DFT results

the (11-20) hexagonal CdTe surface (4.6 Å film) was studied in HSE06@PBE, where its computed minimum vertical band gap equals 2.972 eV. Measurements on CdTe (wurtzite, P63mc) find a band gap of 1.53 eV (nanostructure, micro-photoluminescence).
Within rVV10, a sheet of GeSb2Se2Te2 [R3m] (1 layer) (remark: doubtful) is found to have a CBM depth below vacuum of 4.63 eV.